Simulation summary

crystal & symmetry & experimental value & functional & volume [Å³ per atom] \\
\hline
BeBr2 & Ibam & volume 26.77 Å³/atom (diffraction) & SCAN & 27.9 \\